Compound; Symmetry; System; Functional; Remark; Result; experimental value
SrCa2Ni3Si6; C2/m; -; DFT (PBEsol); -; "DOS near E_F (about ±0.4 eV) 0.353 states/eV per atom; frequency of the highest optical mode at Γ in the computed cell 370.7 cm-1; mixing energy relative to SrNiSi2 and CaNiSi2 in the R-3m structure 4.808 meV/atom"; -
monoclinic ordered CsK0.5Rb0.5PtC2; Cm; -3% biaxial strain in the (010) plane; r2SCAN meta-GGA; -; V/N 26 A^3/atom; -
hexagonal YRuAl; P-62m; -; HSE06 hybrid DFT; without LO-TO splitting; maximum zone-center phonon frequency (no LO-TO splitting) 322 cm-1; -
rhombohedral HgSnSbBi; R3m; -; PBEsol+SOC; -; "DOS near E_F (about ±0.2 eV) 0.250 states/eV per atom; mean Fermi velocity ⟨v_F⟩ 4.651 10⁵ m/s"; -
tetragonal Li2ZnGeTe4; I-42m; -; revPBE0; -; calculated bandgap 1.9 eV; -
monoclinic Th3Se3H3IBr2; Cm; -; MS0; doubtful: it includes the strain energy of another functional's geometry; E_f -1.5 eV per atom; -
Pb3SSe2; P-3m1; -; DFT-LDA; -; K_0 60 GPa; -
chalcopyrite AgGaS2; I-42d; -4.5% biaxial strain in the (001) plane, other dimensions held; DD-r2SCANH; -; calculated minimum direct energy gap 2.885 eV; unstrained AgGaS2 (I-42d): band gap 2.73 eV